First-principles data

- TiNbN2 in P-3m1: DFT-r2SCAN E_form -1.58 eV/atom
- AgCNi3 in Pm-3m, #221: DFT-PBEsol mean atomic volume 10.8 Å³/atom
- AlBP2 in P3m1, +1% biaxial strain in the (11-20) plane: DFT-r2SCAN theoretical bandgap 0.51 eV
- wurtzite GaN in P63mc: DFT-PBEsol mean atomic volume 11.4 Å³/atom [experimental value: volume = 11.52 Å³/atom (diffraction)]
- NaCl-type strontium sulfide: DFT-PBEsol harmonic average of the effective mass of holes over crystal directions 0.500 m0, Voigt–Reuss–Hill shear modulus 34.66 GPa, modulus of elasticity (Hill average) 85.47 GPa, single-crystal elastic constant C11 122.9 GPa, single-crystal elastic constant C12 18.55 GPa
- ZnO (zinc oxide) in F-43m, #216, biaxially strained by +0.75% in the (001) plane: PET-OMat-S (machine-learned potential) mean atomic volume 12.4 Å³/atom [experimental value: unstrained ZnO (P63mc): volume = 11.90 Å³/atom (293 K, diffraction)]
- SrPt2 in Fd-3m: DFT-r2SCAN electron-phonon resistivity at 300 K 27.0 μΩ·cm
- PdSe in P63/mmc: DFT-r2SCAN mean atomic volume 18.4 Å³/atom [experimental value: PdSe (P42/mbc): volume = 19.50 Å³/atom (153 K, diffraction)]
- B2AlP2Sb in P3m1, #156: DFT-PBEsol (remark: without LO-TO splitting) highest phonon wavenumber at q = 0 (without LO–TO splitting) 707 cm^-1
- cubic zinc sulfide: HSE06@PBE theoretical bandgap 3.40 eV [experimental value: band gap = 3.8 eV (cubic, single crystal)]
- Sc3AgN in Pm-3m: DFT (LDA) DOS within ~0.2 eV of E_F 1.410 states/eV per atom
- PtCu2Al in P-3m1, #164: RPBE mean atomic volume 14.2 Å³/atom
- wurtzite BP in P63mc: DFT (LDA) mean atomic volume 11.4 Å³/atom [experimental value: BP (F-43m): volume = 11.68 Å³/atom (diffraction)]
- CsRb3Br4 in Pm-3m, #221: DFT-PBE bulk modulus B 11 GPa
- TaTiC2 in R-3m: PET-OMAD-S (machine-learned potential) bulk modulus B 261 GPa
- VFeSb in F-43m, at 6 GPa: DFT-PBEsol (remark: without LO-TO splitting) highest phonon wavenumber at q = 0 (without LO–TO splitting) 300 cm^-1
- Ru4GeSi3 in R3, #146: DFT (LDA) mean atomic volume 13.0 Å³/atom
- LaNiBN in P4/nmm: HSEsol theoretical bandgap 0.00 eV [experimental value: band gap = 0 eV (a metal, no gap)]
- B2 ruthenium aluminide in Pm-3m, #221, under uniaxial strain of -1.6% in the [110] direction: DFT-r2SCAN mean atomic volume 13.2 Å³/atom [experimental value: unstrained RuAl (Pm-3m): volume = 13.39 Å³/atom (diffraction)]
- CsBr (cesium bromide) in Fm-3m, #225, lattice parameters set to CsCl values: DFT-PBEsol average distance from each atom to its closest neighbor 3.451 Å, average of the 6 shortest interatomic distances from the Br site 3.451 Å
- AlSb (aluminum antimonide), under an applied pressure of 6 GPa: DFT-PBEsol unit cell dimension a 5.984 Å, calculated density 4.611 g/cm3, average distance from each atom to its closest neighbor 2.591 Å, shortest Sb nearest-neighbour distance 2.591 Å, first-shell Sb bond distance (max.) 2.591 Å, change in cell volume -8.713 % [experimental value: AlSb (F-43m) at ambient pressure: density = 4.26 g/cm³ (300 K); AlSb (zincblende, F-43m) at ambient pressure: a = 6.136 Å (298 K)]
- magnesium aluminate spinel, under uniaxial strain of -3% in the [001] direction, other dimensions fixed: rigid-ion Morse (force field) E_strained − E_unstrained 7.209 meV/atom, uniaxial stress (tension positive) -8.325 GPa
- AlAs (aluminum arsenide): PET-OMAD-S+D3(BJ) (machine-learned potential) lattice thermal conductivity at room temperature, averaged over x, y and z 66.56 W m⁻¹ K⁻¹, orientation-averaged phonon thermal conductivity at room temperature for isotopically pure material 66.56 W m⁻¹ K⁻¹ [experimental value: thermal conductivity = 84 W/(m K) (bulk, approximate value)]
- AgGa in P-6m2, #187: PET-MAD-S 1.6 (machine-learned potential) min. optical phonon freq. at Γ (imag. as negative) 59.78 cm^-1